Calculated properties

With GFN1-xTB (tight binding), we obtain for a Sb-for-Ti substitution in trigonal TiPtSe4 (space group P-3m1, no. 164) (site fraction 1/4) a density of states within about 0.4 eV of the Fermi level of 0.832 states/eV per atom.
Calculations on orthorhombic Cs2MnH3F3 (space group Fmm2, no. 42) with DFT-HSE06 yield a largest spin moment on one atom of 3.020 μB.
With DFT-PBEsol, we obtain for a neutral Ta vacancy in hexagonal TaSnS2 (space group P63/mmc, no. 194) (32 atoms per supercell, pure elements as reference) a formation energy of 4.94 eV.
Measurements on InP (F-43m) find a volume of 25.03 Å³/atom (diffraction). With DFT-r2SCAN, we obtain for wurtzite InP a volume of 25.7 Å³ per atom.
With r2SCAN+D3(BJ), we obtain for a neutral Na vacancy in rhombohedral NaTiO2 (space group R3m, no. 160) (28 atoms per supercell, pure elements as reference) (remark: doubtful: it includes the strain energy of another functional's geometry) a formation energy of 0.28 eV.
With DFT-PBEsol, we obtain for monoclinic YSc4Al2N7 (space group Cm, no. 8) a theoretical band gap of 0.33 eV.
Calculations on the (10-10) surface of PtSb2 (space group P-3m1) (10.4 Å film) with PBE+D3(BJ)-ATM+SOC yield a density of states within about 0.2 eV of the Fermi level of 0.448 states/eV per atom.
Calculations on the (010) surface plane of orthorhombic ordered MoGe0.5Si1.5 (space group Amm2, no. 38) (9.1 Å thick film) with PW91 (remark: doubtful: it includes the strain energy of another functional's geometry) yield a surface energy of 1.97 J/m².